DFT results

crystal	space group	system	functional	remark	result	expt.
Bi₂AgF₁₂(101̄) surface	P1̄, no. 2	-	r2SCAN+D4	-	γ_surf 0.24 J m⁻²	-
Ti3AlB4	P-6m2	(0001) surface	r2SCAN+rVV10	-	γ_surf 2.39 J m⁻²	-
Sc₂GeSe	R3̄m, no. 166	-	r²SCAN	-	modulus of rigidity 51 GPa; modulus of elasticity in tension 125 GPa	-
Al₄Rh₅Fe	P4/mmm, no. 123	-	r²SCAN	-	maximum on-site magnetic moment 3.42 Bohr magnetons; saturation magnetisation μ_0M_s 0.38 T; unsigned degree of spin polarisation at EF 28 %; energetic preference for ferromagnetism over the lowest-lying alternative ordering 5 meV per magnetic atom	-
Na2Te2O7	Imma	-	r²SCAN	-	bulk modulus B 112 GPa	-
Pd₇Mn₃(510) surface	C2/m, no. 12	-	r²SCAN	-	E_ads of CO (r2SCAN) -2.034 eV	-
double perovskite IrCaBa₂O₆(110) surface	-	slab: large	r²SCAN	-	meta-GGA (r2SCAN) adsorption energy for *O 2.06 eV	-
SnZnCu₂TeSe₃	Cm, no. 8	-	r2SCAN+rVV10	-	modulus of rigidity 26 GPa; modulus of elasticity in tension 68 GPa	-
In₃HfMg₂(001) surface	P4/mmm, no. 123	-	r²SCAN	-	workfunction 4.24 eV	-
Ba2PtIn3	Cm	-	r²SCAN	-	ρ_calc 7.34 g/cm3; energy above the convex hull of competing phases 48 meV/atom; cohesion energy 3.52 eV per atom; Fermi-level density of states 0.31 per eV per atom	-
Be8GeSi7As4P12	P1	-	HSE	-	calculated band gap 1.65 eV	-
Ca3Ga4O9	Cmm2	-	HSE	-	E_f -2.42 eV per atom	-
BaAu5	P6/mmm	(11-20) surface	r²SCAN	-	γ_surf 0.77 J m⁻²	-
ordered In₀.₅Ga₀.₅Se	P3m1, no. 156	-	rev-vdW-DF2	-	cell volume per atom 32.2 A^3/atom	-
Rb₂Ti₂O₅ (rubidium dititanate)	C2/m, no. 12	-	r²SCAN	-	cell volume per atom 16.6 A^3/atom	-
Cu₂MgSnSe₄ (copper magnesium tin selenide)	I4̄, no. 82	-	r2SCAN+rVV10	-	cell volume per atom 23.7 A^3/atom	-
orthorhombic diruthenium trisilicide	-	silicon self-interstitial	a hydrogen-like model (on r2SCAN's band mass)	a hydrogen-like estimate	position of the defect's donor level below E_CBM 0.00 eV; distance of the deepest charge transition level from the closer band edge 0.07 eV	-
PbIF (lead fluoride iodide)	P4/nmm, no. 129	-	r2SCAN+rVV10	-	cell volume per atom 26.3 A^3/atom	volume = 26.33 Å³/atom (293 K, diffraction)
ordered MgTe₀.₅Se₀.₅	R3m, no. 160	-	the study of doping limits (r2SCAN+rVV10, against HSE06's band edges)	-	EC − EF at the n-type doping limit -0.60 eV; p-type pinning energy relative to the VBM 0.13 eV	-
enargite-type Cu₃SbS₄	-	-	r²SCAN	-	magnetization M 0.00 μ_B/atom	-
Mo₃TlSe₃(101̄0) surface	P6₃/m, no. 176	-	the study of adsorption in HSE06 (starting from r2SCAN's structures)	at this coverage	Ead of H using HSE06 0.92 eV; ΔE_ads(OH) at the HSE06 level 0.36 eV; difference in adsorption energy (H minus OH) at the HSE06 level 0.56 eV	-
GaCd₂AgTe₂S₂	Cm, no. 8	-	r2SCAN+rVV10	-	modulus of rigidity 10 GPa; modulus of elasticity in tension 28 GPa	-
Cd₇Cu₁₆GeSi₈Se₂₄S₈(111) surface	Cm, no. 8	-	r²SCAN	-	γ_surf 0.42 J m⁻²	-
Fe2Zn	Fmmm	-	r²SCAN	-	cell volume per atom 12.4 A^3/atom	-
TiTa4B6	Cmmm	-	r²SCAN	-	E_f -0.94 eV per atom	-
Kurrol's salt (sodium metaphosphate)	P2₁/c, no. 14	-	r2SCAN+rVV10	-	magnetization M 0.00 μ_B/atom	-
RaB₂O₄	Pbcn, no. 60	-	r²SCAN	-	magnetization M 0.00 μ_B/atom	-
Ga₅Ni₂Y	Immm, no. 71	-	GGA-PBEsol	-	ρ_calc 7.32 g/cm3; energy above the convex hull of competing phases 43 meV/atom; Fermi-level density of states 0.30 per eV per atom	-
Sr2ZnGe2O7	P-421m	-	r²SCAN	-	cell volume per atom 14.8 A^3/atom	volume = 14.75 Å³/atom (diffraction)
AuKS	Cmcm, no. 63	-	HSE	-	calculated band gap 2.99 eV	-
SnHfO₄	Cmmm, no. 65	-	r²SCAN	-	calculated hydrostatic band-gap deformation potential (∂Eg/∂ ln V) -7.89 eV; hydrostatic pressure coefficient of Eg 37.0 meV per GPa; calculated dE_g^dir/d ln V -7.89 eV	-
Sn₂Pd₅Mn₃	R3̄m, no. 166	-	r2SCAN+rVV10	-	E_surf for the lowest-energy termination of the most easily formed face 0.91 J m⁻²; Φ (lowest-energy face, lowest-energy termination) 4.40 eV	-